Simulation summary

- orthorhombic LaYPt₄Ni₆ [#71]: r2SCAN+rVV10 (remark: doubtful: it includes the strain energy of another functional's geometry) enthalpy of formation -0.51 eV per atom
- tetragonal CaY₂Pd [#123]: PBEsol enthalpy of formation -0.36 eV per atom
- Ag5Te2Se [C2/c]: OFR2 (remark: doubtful: it includes the strain energy of another functional's geometry) enthalpy of formation 0.00 eV per atom
- tetragonal NiSbO₄ [#109]: HSE06 (remark: doubtful: it includes the strain energy of another functional's geometry) enthalpy of formation -1.22 eV per atom
- tetragonal AgZn₂AlSe₄ [#121]: PBEsol enthalpy of formation -0.61 eV per atom
- monoclinic TiMo₂NbTe₇Se [#6]: r2SCAN+rVV10 enthalpy of formation -0.47 eV per atom
- monoclinic Ba₂SrIn₂As₂P₂ [#8]: PBEsol enthalpy of formation -0.83 eV per atom
- tetragonal BaAgGaGe₂ [#119]: OFR2 (remark: doubtful: it includes the strain energy of another functional's geometry) enthalpy of formation -0.39 eV per atom
- orthorhombic Ga₂GeO₅ [#63]: r2SCAN enthalpy of formation -1.96 eV per atom
- rhombohedral YAgAl₄Ge₂ [#166]: LDA (remark: doubtful: it includes the strain energy of another functional's geometry) enthalpy of formation -0.32 eV per atom
- tetragonal Ti₄Nb₃C₃N₄ [#107]: r2SCAN enthalpy of formation -1.36 eV per atom
- SnS2 [Pa-3]: PBEsol enthalpy of formation -0.22 eV per atom; vs expt.: SnS2 (P-3m1): formation enthalpy -154 kJ/mol (298 K)
- Ba2SnBiO6 [Fm-3m]: TPSS enthalpy of formation -2.07 eV per atom
- monoclinic Zr₅TaRu₈AlGa [#10]: HSE06 enthalpy of formation -0.90 eV per atom
- monoclinic ordered CaPtSi₀.₅Ge₀.₅ [#4]: HSE06 enthalpy of formation -0.99 eV per atom
- orthorhombic ordered Ta₀.₅Nb₀.₅PtSi [#31]: OFR2 (remark: doubtful: it includes the strain energy of another functional's geometry) enthalpy of formation -0.75 eV per atom
- Ti2Ni [Cmcm]: HSE06 (remark: doubtful: it includes the strain energy of another functional's geometry) enthalpy of formation -0.26 eV per atom; vs expt.: Ti2Ni (Fd-3m): formation enthalpy -75.8 kJ/mol, or -0.262 eV per atom (give or take 0.018, by solution calorimetry)
- monoclinic ordered Mg₀.₅Cd₀.₅Te₀.₅S₀.₅ [#8]: HSE06 (remark: doubtful: it includes the strain energy of another functional's geometry) enthalpy of formation -0.93 eV per atom
- Sr3Cu2AgZn3 [P-62c]: PBEsol enthalpy of formation -0.09 eV per atom
- monoclinic Ta₂NbMo₂S₁₀ [#8], free-standing 2D crystal, 1 ML: vdW-DF (remark: doubtful: it includes the strain energy of another functional's geometry) enthalpy of formation -1.04 eV per atom
- rhombohedral Os₇Ru₂As₆ [#146]: SevenNet-0 (machine-learned potential) enthalpy of formation 0.23 eV per atom
- orthorhombic CaVCrB₆ [#44]: r2SCAN enthalpy of formation -0.52 eV per atom
- Ca2TaNb3Ru6 [I4mm]: PBEsol enthalpy of formation -0.19 eV per atom
- orthorhombic Ag₆ZrSnSe₈ [#38]: HSE06 enthalpy of formation -0.37 eV per atom